First-principles data

We ran HSE06 on CaAs3 [C2/m] and found that its calculated Eg^dir is 0.49 eV, its calculated band gap including spin-orbit coupling is 0.12 eV, its calculated density is 4.66 g/cm³ and its E_compound − E_competing phases is 32 meV per atom. Experiment gives CaAs3 (CaP3 type, P-1) a density of 4.78 g/cm³ (X-ray density, X-ray diffraction). Experiment gives CaAs3 (triclinic CaP3-family structure, P-1) a band gap of 0.16 eV (single crystal, 10 K, ARPES).
When X2 phase Y2SiO5 is calculated with HSE06, the calculated Eg^dir is 6.51 eV and the calculated band gap including spin-orbit coupling is 6.51 eV. Measurements on it find an optical gap of 6.69 eV (8 K).
When Bi4As2Se3 [P-3m1] is calculated with HSE06, the calculated Eg^dir is 0.41 eV and the calculated band gap including spin-orbit coupling is 0.08 eV.
When ZnBeTe2 [P-4m2] (spin-unpolarized) is calculated with HSEsol, the calculated Eg^dir is 2.68 eV and the calculated density is 5.51 g/cm³.
We ran HSE06 on ZnBe2Se3 [Cc] and found that its calculated Eg^dir is 3.81 eV and its calculated band gap including spin-orbit coupling is 3.37 eV.
When Cu2CdGeTe2Se2 [Fmm2] is calculated with HSE06, the calculated Eg^dir is 0.62 eV and the calculated band gap including spin-orbit coupling is 0.50 eV.
When Mg2ZnO3 [P-3m1] is calculated with r²SCANh, the calculated Eg^dir is 4.99 eV, the calculated density is 4.79 g/cm³ and the E_compound − E_competing phases is 33 meV per atom.
We ran HSE06 on HgCd3Se4 [P-43m] and found that its calculated Eg^dir is 1.06 eV and its calculated band gap including spin-orbit coupling is 0.93 eV.
We ran r²SCAN+rVV10 on Mg2CdZnS4 [I-42m] and found that its calculated Eg^dir is 2.90 eV.
When BaPt2P3 [P21/c] is calculated with HSE06, the calculated Eg^dir is 0.85 eV.
We ran HSE06 on Sn2As2Te5 [P-3m1] and found that its calculated Eg^dir is 0.27 eV.
We ran HSE06 on RaV2O6 [Pnma] and found that its calculated Eg^dir is 4.40 eV.
We ran HSE06 on Ag2CdGeSe4 [I-4] and found that its calculated Eg^dir is 1.15 eV.
When Mg2InSbO6 [R3] is calculated with HSE06, the calculated Eg^dir is 4.27 eV, the calculated density is 5.67 g/cm³ and the E_compound − E_competing phases is -3 meV per atom. In the lab, Mg2InSbO6 (rhombohedral Mg3TeO6 type, R-3) shows a density of 5.43 g/cm³ (X-ray density).
When palmierite-type Ba3Nb2O8 [R-3m] is calculated with HSE06, the calculated Eg^dir is 6.23 eV, the calculated band gap including spin-orbit coupling is 6.14 eV, the calculated density is 5.30 g/cm³ and the E_compound − E_competing phases is 8 meV per atom.
When Y6Bi17TcO36 [P1] is calculated with HSEsol, the calculated Eg^dir is 2.69 eV, the calculated density is 7.87 g/cm³ and the E_compound − E_competing phases is 114 meV per atom.